DFT-r2SCAN gives S(Cl) in ZrCl3 (P6_3/mcm, hexagonal) (1 out of 18) (remark: doubtful: it includes the strain energy of another functional's geometry) a substitutional energy of 0.3 eV. DFT-PBE gives Fe2GaN3(010) (Imm2, orthorhombic) (9.4 Å thick film) (remark: doubtful) a mean distance to the closest neighbouring atom of 1.804 angstrom, a slab thickness between the outermost nuclei of 8.367 angstrom and a minimum nearest-neighbour distance of 1.712 angstrom. MACE-MPA-0+D3(BJ) (machine-learned potential) gives Al2AsP (Cm) a G_VRH of 38.14 GPa, a Young's modulus E in the Hill approximation of 101.1 GPa, an elastic stiffness coefficient c11 of 156.2 GPa, an elastic stiffness coefficient c12 of 69.64 GPa, an elastic stiffness coefficient c13 of 61.29 GPa and an elastic stiffness coefficient c33 of 168.3 GPa. rSCAN gives NbWSi4(100) (C2/m, monoclinic) (4.0 Å thick film) a density of states within about 0.2 eV of the Fermi energy of 0.804 states/eV per atom. DFT (LDA) gives neutral V(As) (site 1 of 6) in InAlAs2 (P1, triclinic) (24-atom host supercell) (remark: doubtful) a M_tot per cell of 0.000 μB and a maximum spin magnetic moment on a single atom of 0.000 μB. DFT (LDA) predicts that neutral Se(S) in TiMoS2Se2 (P-6m2, hexagonal) (24-atom host supercell) has a density of states within about 0.4 eV of the Fermi energy of 0.383 states/eV per atom. Measurements on undoped Cu2O (cuprite, Pn-3m) find a band gap of 2.0 eV. DFT-PBE predicts that N substituting for O in Cu2O (Pn-3m) (1 in 8) has a theoretical largest gap near EF of 0.601 eV and a theoretical E_LUMO − E_HOMO of 0.000 eV. PET-MAD-S 1.6 (machine-learned potential) predicts that ZrWN2 (P-6) has a G_VRH of 151.4 GPa, a Young's modulus E in the Hill approximation of 385.4 GPa, an elastic stiffness coefficient c11 of 450.4 GPa, an elastic stiffness coefficient c12 of 201.4 GPa, an elastic stiffness coefficient c13 of 171.1 GPa and an elastic stiffness coefficient c33 of 557.7 GPa. MACE-MPA-0 (machine-learned potential) gives neutral Se(i) in TiSe (Pnma, orthorhombic) (in the titanium-rich limit, using a cell of 32 atoms) a formation enthalpy of 5.4 eV. DFT-PBEsol predicts that the (110) surface of B2 CoFe (Pm-3m) (4.0 Å film) has a net magnetic moment μ of 2.3 μ_B/atom. As measured, bulk GaP (F-43m) has a smallest direct gap of 2.78 eV (E0 end point of the alloy series). HSE06@PBE gives the (110) surface of zinc-blende GaP (F-43m) (13.5 Å film) a theoretical minimum direct band gap of 2.421 eV. DFT-PBE predicts that C substituting for N (site 2 of 2) in delta-MoN (P63mc) (1 in 16) has a density of states within about 0.4 eV of the Fermi energy of 0.435 states/eV per atom. DFT-PBE gives GaAl5As2P4 (Pm, monoclinic) an enthalpy of formation of -0.5 eV atom⁻¹. DFT-PBE gives Ta(Mo) in double perovskite Ba2FeMoO6 (1 out of 4) a density of states within about 0.4 eV of the Fermi energy of 0.193 states/eV per atom, a spin polarization near the Fermi level of -97.24 %, a M_tot per cell of 17 μB and a maximum spin magnetic moment on a single atom of 3.618 μB. DFT-HSE06 gives a (10-10)-cut slab of CdSe (film thickness ~15 Å) an EA of 4.3 eV. Experimentally, Ag (Fm-3m) has a mean surface energy of 1.13 J/m² (solid-vapor). SCC-DFTB (tight binding) predicts that Ag(11-20) (R-3m, rhombohedral) (4.3 Å thick film) has a surface formation energy of 1.2 J/m^2. r²SCAN+rVV10 gives neutral V(Ti) in ZrTiN2 (Pmmn, orthorhombic) (32-atom cell, μi = μi(pure element)) (remark: doubtful: it includes the strain energy of another functional's geometry) a formation enthalpy of 3.3 eV. As measured, bulk MnBi (low-temperature phase, NiAs type, P63/mmc) has a band gap of 0 eV (metallic, no gap). DFT (LDA) gives MnBi(11-20) (P6_3/mmc, hexagonal) (4.2 Å thick film) a theoretical electronic band gap of 0.0 eV. DFT-PBEsol gives ScYO3 (C2/m) an enthalpy of formation of -3.6 eV atom⁻¹. rev-vdW-DF2 predicts that neutral Se(Te) in HfSeTe (P3m1, trigonal) (27-atom cell, μi = μi(pure element)) has a formation enthalpy of -0.8 eV. DFT-PBEsol gives C(N) (next to 1 Ge and 2 Si) in Ge3Si3N8 (P-6, hexagonal) (x_C = 12.5%) a theoretical largest gap near EF of 1.877 eV and a theoretical E_LUMO − E_HOMO of 0.117 eV. DFT-PBEsol predicts that neutral V(In) (site 1 of 3) in In3GaN4 (P3m1, trigonal) (32-atom host supercell) (remark: doubtful: the moment doesn't fit the electron count, so bands are partly filled on this k-mesh) has a M_tot per cell of 2.845 μB and a maximum spin magnetic moment on a single atom of 0.456 μB. DFT-PBE predicts that C(B) (site 3 of 4) in WMoB4 (R3m, rhombohedral) (x_C = 25%) has a density of states within about 0.4 eV of the Fermi energy of 0.406 states/eV per atom. DFT-r2SCAN gives S substituting for N (site 1 of 6) in Hf2TiNb3N6 (P3m1) (1 in 24) a cell length a of 3.034 angstrom, a c-axis lattice parameter of 16.56 angstrom, a mean distance between the dopant and its 6 nearest neighbours of 2.376 angstrom and a relative change in volume per atom of 2.071 %. DFT-PBE predicts that InCu3O2(0001) (R-3m, rhombohedral) (6.5 Å thick film) (remark: doubtful: it includes the strain energy of another functional's geometry) has a surface formation energy of 0.1 J/m^2. HSE06@PBE gives MgCdTe2 (P-4m2, tetragonal) a theoretical largest gap near EF of 2.167 eV and a theoretical E_LUMO − E_HOMO of 2.167 eV. DFT-PBE gives alpha-Fe(111) (6.5 Å thick film) a net magnetic moment μ of 2.6 μ_B/atom. DFT-PBEsol gives Zn(Pt) in L12 PtAu3 (1 out of 8) a cell length a of 4.034 angstrom, a mean distance between the dopant and its 12 nearest neighbours of 2.836 angstrom and a relative change in volume per atom of -0.164 %. DFT-r2SCAN predicts that MgSn2ZnO4 (Cmmm, orthorhombic) (remark: doubtful: the cell and its end members may not have kept one structure) has an E_mix (ref. Mg3ZnO4 and Sn3ZnO4, both Cmmm) of 202.9 meV/atom. PET-OMAD-S+D3(BJ) (machine-learned potential) predicts that InGa4Sb5 (R3m, rhombohedral) has an enthalpy of formation of 0.0 eV atom⁻¹. DFT-PBE gives LiSbSeS (Pm) a ⟨dNN⟩ for S of 2.460 angstrom and a ⟨dNN⟩ for Se of 2.620 angstrom. AM05 gives Hf3ZrO8 (I-42m, tetragonal) a theoretical largest gap near EF of 4.341 eV and a theoretical E_LUMO − E_HOMO of 4.341 eV.